Calculated properties

## LuFeO3 orthoferrite
DFT-PBEsol results
density of states within about 0.4 eV of the Fermi level: 0.673 states/eV per atom
spin polarisation near the Fermi level: -52.95 %
largest spin moment on one atom: 2.290 μB
measured: LuFeO3 (P63cm): ordered moment 2.84 μB (for Fe, 6 K, neutron diffraction)

## CsRbCd2Sb2 [P4mm], Na substituting for Cd, 1 in 8
vdW-DF2 results
remark: doubtful: it includes the strain energy of another functional's geometry
substitution energy: -0.66 eV

## orthorhombic TiNi5 [#65]
DFT-HSE06 results
calculated band gap: 0.00 eV

## MgLi2SiSe3S [Cm]
DFT-PBEsol results
remark: doubtful
hole mass (harmonic mean over directions): 1.031 m_e

## Cu2C3S3 [P-1], Re substituting for S (site 1 of 3), 1 in 12
DFT-PBEsol results
density of states within about 0.4 eV of the Fermi level: 0.311 states/eV per atom

## Ti3Au5 [P4/mmm]
HISS results
density of states within about 0.2 eV of the Fermi level: 0.264 states/eV per atom
spin polarisation near the Fermi level: -0.27 %
largest spin moment on one atom: 1.198 μB

## orthorhombic CrSbSe3 [#62], Ni-for-Cr substitution, 1 in 8
DFT-r2SCAN results
lattice constant a: 9.333 Å
lattice constant b: 3.820 Å
lattice constant c: 13.51 Å
mean distance from the doped site to its 6 nearest neighbours: 2.512 Å
change in volume per atom: -0.726 %

## tetragonal NbIr3AlSi [#139]
GAM results
density of states within about 0.4 eV of the Fermi level: 0.373 states/eV per atom
energy of mixing from NbIr3Al2 and NbIr3Si2 in the P4/mmm structure: -25.89 meV/atom

## tetragonal LaRu2GeSi(100) [#107], 4.2 Å film
DFT-HSE06 results
calculated band gap: 0.00 eV

## Mn2Ga2Si, slab cut parallel to the (0001) plane, about 10 Å thick (on the ordered crystal's own axes), with In for the outermost Ga
DFT-r2SCAN results
calculated band gap: 0.00 eV

## orthorhombic CaV2O5 [#59], Ce-for-vanadium substitution, 1 in 8
DFT-PBEsol results
net spin moment of the cell: 1 μB
largest spin moment on one atom: 0.648 μB

## Ca6Pt5Ag, slab cut parallel to the (010) plane, about 7 Å thick ({110} on the underlying cubic axes), with Sr for the outermost Ca
DFT-PBEsol results
work function: 2.55 eV